First-principles data

crystal & space group & case & theory & remark & result & measured \\
\hline
CuSnBi & R-3m & - & rVV10 & - & volume per atom 25.7 Å³ per atom & - \\
SrCaV2O7 & C2 & - & r2SCAN & doubtful & m$_e$* 2.54 m0 & - \\
high-temperature trivanadium pentoxide & C2/c, No. 15 & P = 5 GPa & PET-OMat-S (machine-learned potential) & - & volume per atom 10.6 Å³ per atom & V3O5 (C2/c) at ambient pressure: volume 10.17 Å³/atom (diffraction) \\
Mn$_5$CoZn$_4$ & P4/mmm, No. 123 & - & r2SCAN+rVV10 & - & density of states within about 0.2 eV of the Fermi energy 0.439 states/eV per atom; spin polarisation of the electronic states near the Fermi level -27.40 %; maximum spin magnetic moment on a single atom 3.889 μB & - \\
SrAuAl & Pnma, No. 62 & keeping the CaAuAl lattice & rMS-RPBEl & - & theoretical electronic band gap 0.00 eV & - \\
ordered NaLiMg$_{0.5}$Zn$_{0.5}$Te$_2$ & Cm, No. 8 & uniaxial ε_[010] = +3.6%, ε$_⊥$ = 0 & HSE06 & - & theoretical lowest direct bandgap 1.876 eV; orientationally averaged effective hole mass (harmonic average) 0.553 m0; E$_{strain}$ 5.548 meV atom⁻¹; stress along the uniaxial loading direction (positive for tension) 1.748 GPa & - \\
C$_{10}$H$_2$F$_4$O$_2$S & P$\bar{1}$, No. 2 & - & r2SCAN+D3(BJ) & - & m$_e$* 1.07 m0 & - \\
PbAs & C2/m, No. 12 & - & r2SCAN+rVV10 & - & density of states within about 0.4 eV of the Fermi energy 0.191 states/eV per atom & - \\
Y2Pt2In & P4/mbm & -1.5% biaxial strain in the (001) plane & SevenNet-l3i5 (machine-learned potential) & - & E$_{strain}$ 3.337 meV atom⁻¹; mean in-plane normal stress in the tension-positive convention -1.565 GPa & - \\
MnMoP2 & P63/mmc & - & PET-OMat-S (machine-learned potential) & - & lowest ω$_{opt}$(Γ) (< 0 if imaginary) 128.7 1/cm & - \\
CrTi$_2$HfN$_4$ & R3m, No. 160 & P = 4 GPa & PBEsol+DMFT & - & maximum long-time d-shell magnetic moment in the paramagnetic phase 1.805 μB; max. instantaneous d moment 2.373 μB & - \\
Ag$_2$AuIn$_4$ & C2/m, No. 12 & keeping the Pd$_2$AuIn$_4$ lattice & HSE06 & - & density of states within about 0.2 eV of the Fermi energy 0.294 states/eV per atom & - \\
HfMoSi$_2$C$_4$ & P3m1, No. 156 & keeping the TiMoSi$_2$C$_4$ lattice & mBEEF & - & density of states within about 0.2 eV of the Fermi energy 0.220 states/eV per atom & - \\
TlSe-type In$_{0.5}$Ga$_{0.5}$Se & - & relaxed from I4cm & PBEsol & - & density of states within about 0.4 eV of the Fermi energy 0.131 states/eV per atom; energy relative to the I4/mcm phase -27.24 meV atom⁻¹ & - \\
YbScRh$_2$Te$_2$ & P$\bar{4}$m2, No. 115 & (001) biaxial strain, ε = +0.5% & PBEsol & - & E$_{strain}$ 0.550 meV atom⁻¹; mean in-plane normal stress in the tension-positive convention 0.937 GPa & - \\
YCu & Cmcm, No. 63 & - & r2SCAN & - & volume per atom 21.5 Å³ per atom & - \\
La$_5$CSe$_4$ & I4, No. 79 & - & r2SCAN & - & C$_{33}$ 147.9 GPa; C$_{44}$ 27.37 GPa; Voigt-Reuss-Hill Poisson ratio ν$_{VRH}$ 0.269; longitudinal wave velocity of the polycrystalline aggregate 4.438 km s⁻¹; S-wave velocity of the polycrystalline material 2.495 km s⁻¹; Debye temperature from elastic constants 274.9 K & - \\
Ru$_2$AgNiAl$_4$ & P4mm, No. 99 & - & PBEsol & without LO-TO splitting & highest phonon wavenumber at q = 0 (without LO–TO splitting) 355 1/cm & - \\
ordered Hf$_{0.5}$Zr$_{0.5}$Fe$_2$ & F$\bar{4}$3m, No. 216 & -2% uniaxial strain parallel to [001] & LDA & - & density of states within about 0.2 eV of the Fermi energy 1.361 states/eV per atom; spin polarisation of the electronic states near the Fermi level -23.08 %; maximum spin magnetic moment on a single atom 1.072 μB & - \\
K₂NiCoH₆ & P3̄m1 & - & PBEsol & - & volume per atom 12.2 Å³ per atom & - \\
Cr$_4$AlN$_3$ & P6$_3$/mmc, No. 194 & - & MS1 & - & total magnetic moment per atom 1.27 Bohr magnetons per atom & - \\
NaSeO4 & P-1 & - & r2SCAN & - & lowest photon energy hν with α ≥ 10 μm⁻¹ 4.967 eV; R(589 nm) 7.510 %; optical constant n at 589 nm 1.755; imaginary refractive index (589 nm) 0.000; optical constant n at 193 nm 1.836; imaginary refractive index (193 nm) 0.611 & - \\
Ru$_6$CoCu & Pm$\bar{3}$, No. 200 & - & r2SCAN & doubtful: two programs disagree under PBEsol & imaginary refractive index (589 nm) 4.579 & - \\
2H-tantalum(IV) sulfide & P6$_3$/mmc, No. 194 & +1.2% uniaxial strain parallel to [1$\bar{1}$00] & OFR2 & - & density of states within about 0.2 eV of the Fermi energy 0.801 states/eV per atom & - \\